We ran PET-OMAD-S (machine-learned potential) on InAl2Sb3 (P3m1, no. 156) and found that its cell volume per atom is 30.8 A^3/atom. When InGa5Se6 (Cm) is calculated with PET-MAD-S 1.6+D3(BJ) (machine-learned potential), the cell volume per atom is 25.2 A^3/atom. We ran DFT (PBEsol) on Si2C3 (Imma) (at 3 GPa) and found that its cell volume per atom is 9.2 A^3/atom. When NiSi (Pmmn) (-2.25% uniaxial strain along [100]) is calculated with r2SCAN meta-GGA, the cell volume per atom is 11.2 A^3/atom. As measured, unstrained NiSi (Pnma) has a volume of 12.10 Å³/atom (diffraction).